Formula, Symmetry, Theory, Result, observed
Nb2BeB2, Cmcm, DFT (r2SCAN), magnetic moment 0.00 μB/atom, -
Hf3SiO8, No. 8, DFT (r2SCAN), volume 10.6 A^3/atom, -
LaAgCdP2, P3m1, r2SCAN+rVV10, ΔE_f -0.83 eV per atom, -
Ni4Bi13I6, No. 71, r2SCAN+rVV10, magnetic moment 0.00 μB/atom, -
Ga3O3(PO4), No. 160, DFT (r2SCAN), ΔE_f -2.21 eV per atom, -
La2CI, No. 166, DFT (r2SCAN), ΔE_f -0.90 eV per atom, -
ZrTiSe4, P2/m, r2SCAN+rVV10, volume 23.9 A^3/atom, volume 23.13 Å³/atom (diffraction)
Ba2(BH4)As, No. 160, the Wannier-Mott model (on r2SCAN's masses and permittivity), excitonic binding energy E_B from the Mott–Wannier model 0.173 eV; Wannier exciton Bohr radius a_X 7.8 Å, -